Calculated properties

r2SCAN meta-GGA gives IrCu5 (No. 155) (-0.75% biaxial strain in the (10-10) plane) a theoretical band gap Eg of 0.0 eV.
DFT (PBEsol) predicts that Pd2Si (P63/mmc) (at 20 GPa) has a theoretical band gap Eg of 0.0 eV. In the lab, Pd2Si (P-62m) at ambient pressure shows a band gap of 0 eV (a metal, no gap).
HSE06 hybrid DFT predicts that TaBAsO (P4/nmm) (on the lattice of VBAsO) has a theoretical band gap Eg of 0.0 eV.
HSE06+D3 predicts that AsS2 (No. 12) has a theoretical band gap Eg of 1.5 eV.
AM05 predicts that Rh3ReAs4 (Pm) has a theoretical band gap Eg of 0.0 eV.
TM gives ordered Mg0.5Cd0.5Se (No. 122) (on the lattice of MgHgSe2) a theoretical band gap Eg of 1.8 eV.
HSE06 hybrid DFT predicts that Be3Zn3SeTe5 (P3m1) has a theoretical band gap Eg of 1.9 eV.
HSE06 hybrid DFT predicts that Pd4In3Sn2 (No. 12) has a theoretical band gap Eg of 0.0 eV.
DFT (PBEsol) predicts that BaScB2O6 (R-3) (+2% uniaxial strain along [1-100]) has a theoretical band gap Eg of 0.0 eV.
HSE06+D3 gives SnPt2S4Se2 (No. 156) (+1.5% biaxial strain in the (0001) plane) a theoretical band gap Eg of 1.0 eV.
AM05 predicts that Hf2Ru (No. 139) (on the lattice of Nb2Ru) has a theoretical band gap Eg of 0.0 eV.
r2SCAN+rVV10 predicts that K3SbO4 (No. 218) (on the lattice of Ag3SbO4) has a theoretical band gap Eg of 3.8 eV.
TASK gives RhBiTe (P213) (at 3 GPa) a theoretical band gap Eg of 0.3 eV.
DFT (PBEsol) predicts that Mn3Ir4Ga (Pmmm) (-0.8% biaxial strain in the (001) plane) (remark: doubtful) has a theoretical band gap Eg of 0.0 eV.
GAM predicts that MnCu4Al5 (No. 123) (-2.25% biaxial strain in the (100) plane) has a theoretical band gap Eg of 0.0 eV.
AM05 predicts that BaSrNb4O12 (No. 10) (+2.4% biaxial strain in the (100) plane) has a theoretical band gap Eg of 2.5 eV. Experiment gives unstrained Sr0.5Ba0.5Nb2O6 (tetragonal tungsten bronze, P4bm) a band gap of 3.26 eV (ceramic, spectroscopic ellipsometry).
rev-vdW-DF2 predicts that MnSe5F (No. 1) has a theoretical band gap Eg of 0.0 eV.
M06-SX gives CH4N2S (No. 18) (at 0.5 GPa) a theoretical band gap Eg of 4.5 eV.
DFT-LDA predicts that TaS2 (No. 166) (at 2 GPa) has a theoretical band gap Eg of 0.0 eV.
evGW0@PBEsol gives Cs2TaOBr5 (No. 107) (on the lattice of Cs2TaOCl5) a theoretical band gap Eg of 4.4 eV.
HISS+SOC gives C26H10N4Se4 (No. 2) (on the lattice of C26H10N4S4) a theoretical band gap Eg of 0.8 eV.
HSE12s gives AlBN2 (No. 187) a theoretical band gap Eg of 3.9 eV.
DFT (PBEsol) gives Cu7Ag (No. 187) (+0.75% biaxial strain in the (10-10) plane) a theoretical band gap Eg of 0.0 eV.
DFT (PBEsol) predicts that CoGaB2O6 (No. 148) (no spin) (remark: doubtful) has a theoretical band gap Eg of 1.3 eV.